Simulation summary

Measurements on MnSi (P213) find an ordered moment of 0.4 μB (cubic B20, for Mn, 0 K). We ran DFT-PBE on B20 MnSi (P213) and found that its electronic DOS in a window of about ±0.2 eV centered on the Fermi energy is 0.636 states/eV per atom, its degree of spin polarisation around E$_{F}$ is -42.39 % and its highest spin moment of any atom is 0.958 Bohr magnetons.

When a (10$\bar{1}$1)-cut slab of Te (tellurium) (approximately 15 Å thick) is calculated with DFT-PBE, the work function Φ is 5.01 eV.

We ran DFT-r2SCAN on the chalcopyrite magnesium silicon arsenide (110) surface (10.5-Å-thick slab) and found that its IP is 5.42 eV.

We ran DFT-PBEsol on a neutral phosphorus vacancy (VP) in Si$_{2}$P$_{2}$S (Cmc2$_{1}$, #36) (calculated in a cell of 30 atoms) and found that its mean radial displacement of the defect's first coordination shell (positive outward) is -0.242 Å and its maximum atomic displacement in the host lattice is 0.708 Å.

When a neutral oxygen vacancy (VO) (site 3 of 6) in HgZnSeSO$_{8}$ (Pm, #6) (24-atom supercell, referenced to the pure elements) is calculated with DFT (LDA) (remark: doubtful: it includes the strain energy of another functional's geometry), the defect formation energy is 2.87 eV.

We ran DFT-PBE on boron on the silicon site (BSi) (site 2 of 5) in Si$_{5}$C$_{2}$Ge$_{3}$ (Cm, #8) (1/15 substitution) and found that its ΔE$_{sub}$ is 1.15 eV.

When the GePb$_{3}$C$_{3}$Sn (11$\bar{2}$0) surface (P3m1, #156) (9.9-Å-thick slab) is calculated with AM05 (remark: doubtful: the gap is so narrow that the bands may be crossed or inverted), the calculated electronic band gap is 0.09 eV.

We ran DFT-PBEsol on Mg substituting for Cd (site 3 of 6) in Cd2SSe (P3m1) (1 in 18) and found that its calculated largest energy gap near the Fermi level is 0.587 eV and its calculated ε(lowest unoccupied) − ε(highest occupied) is 0.587 eV.

When the SrCu$_{2}$Sb$_{2}$ (100) surface (P4/nmm, #129) (9.0-Å-thick slab) is calculated with DFT-r2SCAN, the electronic DOS in a window of about ±0.2 eV centered on the Fermi energy is 0.392 states/eV per atom.

We ran MACE-MPA-0 (machine-learned potential) on a neutral molybdenum vacancy (VMo) (next to 6 N) in Nb$_{2}$Mo$_{2}$CN$_{3}$ (P3m1, #156) (32-atom supercell, referenced to the pure elements) and found that its defect formation energy is 2.05 eV.

We ran PET-OMat-S (machine-learned potential) on neutral interstitial cobalt ($\mathrm{Co_{i}}$) in Ru$_{3}$CoAl$_{6}$ (P3m1, #156) (30-atom supercell, referenced to the pure elements) and found that its defect formation energy is -1.72 eV.

We ran HSE06@PBE on the (100) surface of SnGeO4 (Cmmm) (9.7 Å film) and found that its IP is 9.11 eV.

When a neutral H interstitial in Rb2S (Pnma) (24-atom cell) is calculated with DFT-PBEsol, the calculated largest energy gap near the Fermi level is 1.859 eV and the calculated ε(lowest unoccupied) − ε(highest occupied) is 0.000 eV.

We ran DFT-PBEsol on a neutral manganese vacancy (VMn) in MnZn (Pm$\bar{3}$m, #221) (calculated in a cell of 32 atoms) and found that its electronic DOS in a window of about ±0.4 eV centered on the Fermi energy is 0.618 states/eV per atom, its degree of spin polarisation around E$_{F}$ is -40.37 %, its total spin moment per cell is 42.06 Bohr magnetons and its highest spin moment of any atom is 2.923 Bohr magnetons.

When the GaAl$_{2}$PAs$_{2}$ (11$\bar{2}$0) surface (P3m1, #156) (7.9-Å-thick slab) is calculated with DFT-PBE (remark: doubtful: it includes the strain energy of another functional's geometry), the surface formation energy is 0.69 J/m^2.

When Ga$_{2}$NAs (R3m, #160) is calculated with DFT-PBEsol, the electronic DOS in a window of about ±0.4 eV centered on the Fermi energy is 0.198 states/eV per atom.

We ran DFT-PBEsol on a (110) slab of C (carbon) (Fd$\bar{3}$m, #227) (16.4 Å layer with hydrogen surface passivation) and found that its conduction band minimum below the vacuum level is 0.94 eV.

When Au substituting for Zn (next to 1 S and 3 Te) in Mg2Zn4S3Te3 (Cm) (1 in 12) is calculated with DFT-PBEsol, the calculated largest energy gap near the Fermi level is 0.579 eV and the calculated ε(lowest unoccupied) − ε(highest occupied) is 0.000 eV.

When the SnGe$_{2}$SeTe$_{2}$ (11$\bar{2}$0) surface (P3m1, #156) (8.4-Å-thick slab) is calculated with PET-OMAD-S (machine-learned potential), the surface formation energy is 0.26 J/m^2.

We ran DFT-PBE on TiTaRu$_{2}$ (P4/mmm, #123) and found that its volume per atom is 15.3 Å³ per atom.

When a neutral Te interstitial in NbWSTe3 (P3m1) (24-atom cell, from the pure elements) is calculated with rev-vdW-DF2 (remark: doubtful: the cells may differ in a second way, such as a distortion that only some of them made, so their differences needn't come from the stated change), the defect formation energy is 2.78 eV.

When a (001) slab of LuTaO$_{4}$ (lutetium tantalate) (P2/c, #13) (5.2-Å-thick slab) is calculated with DFT-PBE, the surface formation energy is 1.18 J/m^2.

We ran DFT-PBEsol on zinc on the aluminum site (ZnAl) (next to 7 Al and 7 Co) in Co$_{7}$Al$_{9}$ (Pm$\bar{3}$m, #221) (1/18 substitution) and found that its a-axis lattice constant is 5.725 Å, its average distance from the dopant site to its 14 nearest neighbors is 2.646 Å and its change in average atomic volume is -0.119 %.

We ran PBE+D3(BJ) on SnCuO$_{2}$ (P4mm, #99) and found that its formation energy per atom is -0.82 eV/atom.